| compound | symmetry | system | theory | remark | result | experiment |
|---|---|---|---|---|---|---|
| rhombohedral Mg2AgO6I | R3 | 88% unlike-species pairs, R3 ordering | vdW-DF-cx | doubtful: it includes the strain energy of another functional's geometry | energy relative to the R3 order with 100% unlike pairs 11.74 meV/atom | - |
| La5CoSn | P4/mmm | -3.6% biaxial strain in the (001) plane | r²SCAN | - | reflectance at 589 nm 59.78 %; refractive index at 589 nm 2.650; extinction coefficient at 589 nm 3.610; refractive index at 193 nm 0.874; extinction coefficient at 193 nm 2.085 | - |
| rhombohedral W5Al2CN2 | R-3m | - | HSE | - | density of states within about 0.2 eV of the Fermi level 0.470 states/eV per atom | - |
| YAu2GaAl | P4/nmm | - | r²SCAN | - | lattice constant a 4.277 Å; lattice constant c 10.65 Å; density 9.876 g/cm³; mean distance to the nearest neighbour 2.664 Å | - |
| rhombohedral Sc4Ru2NiGa intermetallic | R-3m | - | SevenNet-0 (machine-learned potential) | - | bulk modulus 123 GPa | - |
| trigonal sodium hafnium fluoride (Na2HfF6) | P-31m | - | GGA-PBEsol | without LO-TO splitting | highest zone-center phonon 589 cm⁻¹ | - |
| monoclinic TiNiAl6 intermetallic | C2 | -2.4% [100] uniaxial strain | HSE | - | volume 14.7 Å³ per atom | - |
| cubic SrTiO3 | - | -1.2% biaxial strain parallel to (111) | GGA-PBEsol | without LO-TO splitting | highest zone-center phonon 563 cm⁻¹ | unstrained SrTiO3 (cubic perovskite, Pm-3m): highest zone-centre phonon 546 cm⁻¹ (earlier experimental reports) |
| HP1-SiS2 | P2_1/c | +3.6% [010]/[100] shear strain | N12-SX | - | theoretical band gap 4.35 eV | - |
| monoclinic zinc aluminum tin nitride (ZnAl2SnN4) | Cm | - | HSE | - | density 5.161 g/cm³; mean distance to the nearest neighbour 1.933 Å; lattice constant a 10.44 Å; lattice constant b 6.480 Å; lattice constant c 7.649 Å; β of the conventional cell 133.0 ° | - |
| tetragonal Nb2Ga intermetallic | I4/mmm | - | OFR2 | - | density of states within about 0.2 eV of the Fermi level 0.978 states/eV per atom; mean Fermi velocity 2.648 10⁵ m/s | - |
| monoclinic Nb2W2CN2 | C2 | ordered Imm2 structure | HSE | - | theoretical band gap 0.00 eV | - |